| Compound | Space group | System | Theory | Theoretical energy band gap [eV] | lab value |
|---|---|---|---|---|---|
| CoNi6 | C2/m | (100) surface, 9.9 Å film | r2SCAN meta-GGA | 0.00 | - |
| LaI3 | R-3, no. 148 | - | PBE0 | 4.28 | LaI3 (Cmcm): band gap 3.3 eV |